Calculated properties

At the rVV10 level, triclinic WSn2S4Se2 (P1, #1) (ordered, space group Cm) shows a V/N of 24.2 A^3/atom.

According to SevenNet-l3i5 (machine-learned potential), Nb3Cr (P63/mmc) has a V/N of 17.1 A^3/atom.

According to r²SCAN0, rhombohedral GeHfO3 (R3m, #160) has a V/N of 13.7 A^3/atom.

At the r²SCAN+rVV10 level, Ni2SnCuIn2 (P-6m2) shows a V/N of 16.9 A^3/atom.

At the r²SCAN+rVV10 level, orthorhombic IrFeZn6 (Pmm2, #25) (remark: not the ground state) shows a V/N of 13.3 A^3/atom.

At the SG4 level, Hf3Ge2 (P4/mbm) (-1.2% biaxial strain in the (001) plane) shows a V/N of 18.1 A^3/atom.

According to r²SCAN+D3(BJ), orthorhombic C4H6I2N2Zn (Cmcm, #63) (at 2 GPa) has a V/N of 14.6 A^3/atom. In experiments on C4H6I2N2Zn (Cmcm) at ambient pressure, the volume is 17.37 Å³/atom (220 K, diffraction).

According to PBEsol, PdCu6Al7 (P2/m) has a V/N of 13.0 A^3/atom.

According to LDA, monoclinic K2AgAuS2 (C2/m, #12) has a V/N of 24.3 A^3/atom.

At the PBEsol level, tetragonal Zr2Si (I4/mcm, #140) shows a V/N of 18.8 A^3/atom. In experiments on it, the volume is 19.29 Å³/atom (diffraction).

According to PET-OMat-S (machine-learned potential), ZrRuMnAl (F-43m) (-1.6% uniaxial strain along [001]) has a V/N of 15.1 A^3/atom.

According to r²SCAN+D3(BJ), N (R-3c) (remark: doubtful: two programs disagree under rev-vdW-DF2) has a V/N of 19.1 A^3/atom.

According to HSE06, AuSbO2 (R-3m) has a V/N of 16.1 A^3/atom.

At the HSE06 level, tetragonal Cs2SnBr4I2 (I4/mmm, #139) shows a V/N of 41.6 A^3/atom.

At the PET-OMat-S (machine-learned potential) level, orthorhombic Li4FeN2 (Immm, #71) shows a V/N of 12.2 A^3/atom.

According to HSE06, tetragonal CaTiO3 perovskite (+0.8% uniaxial strain parallel to [100]) has a V/N of 11.2 A^3/atom. When unstrained CaTiO3 (I4/mcm) is measured, the volume is 11.76 Å³/atom (298 K, diffraction).